{"formula": "rhombohedral TiNbRu4Al2", "sg": "R-3m", "case": "tantalum substitutional on niobium, 1 in 4", "xc": "DFT-r2SCAN", "lattice parameter along the a axis [Å]": 4.316, "unit-cell parameter c [Å]": 21.13, "mean dopant-site bond length (CN = 8) [Å]": 2.643, "relative change in volume per atom [%]": -0.026}
{"formula": "L12 Ni3Mn", "sg": "Pm-3m", "xc": "DFT-PBEsol", "lattice parameter along the a axis [Å]": 3.505, "density [g cm⁻³]": 8.911, "average nearest-neighbor distance ⟨d_NN⟩ [Å]": 2.478, "shortest nearest-neighbor distance [Å]": 2.478, "measured": "a = 3.593 Å (diffraction)"}
{"formula": "InSe", "sg": "Pnnm", "case": "(010) surface, 22.1 Å film", "xc": "PBE+D3(BJ)", "remark": "doubtful: it includes the strain energy of another functional's geometry", "γ_surf [J m⁻²]": 0.68}
{"formula": "rhombohedral Pb3Si2GeCl18", "sg": "R32", "xc": "MACE-MPA-0+D3(BJ) (machine-learned potential)", "volume [Å³/atom]": 31.2}